Calculated properties

crystal  symmetry  case  expt.  method  remark  result
baddeleyite-type NbNO  P21/c  -  -  r2SCAN  -  E_form -1.99 eV/atom
Zr₂SSeTe₂  Imm2, No. 44  -  -  PBEsol  -  V/N 27.9 Å3/atom
ZrHfSe₂Te₂  P3̄m1, No. 164  +1% (0001) biaxial strain, out-of-plane dimension fixed  -  r2SCAN+D3(BJ)  -  theoretical energy band gap 0.00 eV
WScN₃  P2₁/m, No. 11  -  -  r2SCAN  without LO-TO splitting  maximum zone-center phonon frequency (no LO-TO splitting) 971 cm-1
ScGa4N5  I4/m  -  -  GFN1-xTB (tight binding)  -  B_0 105 GPa
La4Mg3Ga  R-3m  +3% uniaxial strain along [1-100]  -  HSEsol  -  theoretical energy band gap 0.00 eV
Co₄Nb₃TaSi₄  P4̄3m, No. 215  -  -  M06-SX  -  harmonic average of the effective mass of holes over crystal directions 0.619 mₑ; mixing energy relative to NbCoSi and TaCoSi in the F4̄3m structure -0.169 meV per atom
HfBi₂CaO₆  R3, No. 146  -3.6% (0001) biaxial strain, out-of-plane dimension fixed  -  HSE06  -  mean nearest-neighbour distance 2.135 Å; shortest Bi–neighbor distance in the first coordination shell 2.251 Å; longest center-to-vertex distance in the Bi coordination polyhedron 2.485 Å
Sn₄PbSeTe₄  I4mm, No. 107  -  -  HISS  -  V/N 32.0 Å3/atom
N  P1̄, No. 2  -  N2 (Pa-3): optical gap 8.5 eV (film, 6 K, VUV absorption)  LDA  -  theoretical direct band gap 6.406 eV
BeCu2SnSeS3  P1  -  -  PBEsol  -  polycrystalline P-wave velocity 5.158 km/s; polycrystalline shear wave velocity 2.692 km/s; Debye temperature derived from elastic moduli 337.8 K
BAl₂P₂As  I4̄m2, No. 119  -  -  PBEsol on HSE06 bands with spin–orbit coupling  -  isotropic average of the electron mobility at T = 300 K 421.2 cm²/(V s); basal-plane electron mobility at 300 K 586.1 cm²/(V s); electron mobility along the c axis at 300 K 91.24 cm²/(V s); directionally averaged hole mobility at 300 K 416.0 cm²/(V s); μ_h (⊥ c, 300 K) 434.6 cm²/(V s); mobility of holes in the c direction at 300 K 378.6 cm²/(V s)